Experimentally, unstrained KNbO3 (P4mm) has a volume of 12.98 Å³/atom (diffraction). Within r2SCAN+D3(BJ), rhombohedral KNbO3 in R3m (-3% biaxial strain in the (11-20) plane) is found to have an atomic volume of 12.4 Å³ per atom.
CsRb2TcO4 in I-42m was studied in DFT-PBEsol (remark: doubtful: the cells may be in different spin or electronic states, so their differences needn't come from the stated change), where its atomic volume equals 21.3 Å³ per atom.
In the lab, Cl (Cmce) shows a volume of 27.89 Å³/atom (55 K, diffraction). Within rVV10, Cl in Pbca (remark: doubtful: it relaxed to a cell whose proportions differ from the given one's by over 8%) is found to have an atomic volume of 26.3 Å³ per atom.
ordered LaIr2Ge0.5Si1.5 in P-4m2 ((001) biaxial strain, ε = -2.4%) was studied in DFT-PBEsol, where its atomic volume equals 17.2 Å³ per atom.
As1 C2 Cd1 Zr4 in P-6m2 was studied in DFT-PBEsol, where its atomic volume equals 17.0 Å³ per atom.
Experiment gives PuSi2 (I41/amd) a volume of 17.99 Å³/atom (diffraction). Within DFT (LDA), ThSi2-type PuSi2 (remark: not the ground state) is found to have an atomic volume of 17.6 Å³ per atom.
ordered Mg0.5Zn0.5Pd in Fm-3m was studied in rMS-RPBEl, where its atomic volume equals 14.8 Å³ per atom.
Within DFT-PBEsol, Al1 As3 Ga1 In1 in I4mm is found to have an atomic volume of 21.3 Å³ per atom.
O11 P2 Sr1 Ta2 in Cm was studied in DFT-HSE06, where its atomic volume equals 13.9 Å³ per atom.
Within optB88-vdW, Cd1 Ga1 P1 Te1 in R3m is found to have an atomic volume of 28.0 Å³ per atom.
Within DFT-HSE06, Cu1 K5 Sb2 in R-3m is found to have an atomic volume of 36.3 Å³ per atom.
Within DFT-r2SCAN, C6 Mo2 Nb1 Si3 in P3m1 is found to have an atomic volume of 11.8 Å³ per atom.
ordered Y3Sc0.5Ga0.5N4 in P2/m was studied in r2SCAN-L, where its atomic volume equals 13.6 Å³ per atom.
Cd1 Ga6 Hf3 Hg2 in C2/m was studied in PET-MAD-S 1.6 (machine-learned potential), where its atomic volume equals 18.0 Å³ per atom.
Within DFT-PBEsol, Fe3InSn2 in P6/mmm (at 16 GPa) is found to have an atomic volume of 15.6 Å³ per atom.
Pt3Si in C2/m was studied in DFT-PBEsol, where its atomic volume equals 14.6 Å³ per atom.
Experiment gives unstrained HgS (F-43m) a volume of 25.05 Å³/atom (diffraction). Within rSCAN, β-HgS in F-43m (-2.4% uniaxial strain along [111]) is found to have an atomic volume of 26.0 Å³ per atom.
Zn3SSeTe in Imm2 (-3% uniaxial strain along [010]) was studied in DFT-r2SCAN, where its atomic volume equals 23.1 Å³ per atom.
Within PET-OMat-S (machine-learned potential), Hg5 Mg1 Se1 Te5 in P3m1 is found to have an atomic volume of 35.3 Å³ per atom.
PtCu3Al4 in P4/mmm was studied in MACE-MPA-0 (machine-learned potential), where its atomic volume equals 13.6 Å³ per atom.
In the lab, C10H5ClO3 (P-1) shows a volume of 10.99 Å³/atom (100 K, diffraction). Within r2SCAN+D3(BJ), C10H5ClO3 in P-1 is found to have an atomic volume of 10.7 Å³ per atom.
ordered HgS0.25Te0.75 in P-43m was studied in r2SCAN+D3(BJ), where its atomic volume equals 32.5 Å³ per atom.
Cd1 Cu1 Se4 Ti1 in I-4 was studied in TM, where its atomic volume equals 24.7 Å³ per atom.
Within PET-MAD-S 1.6 (machine-learned potential), Cd2 O5 U1 in C2/c ((001) biaxial strain, ε = +2%) is found to have an atomic volume of 14.8 Å³ per atom.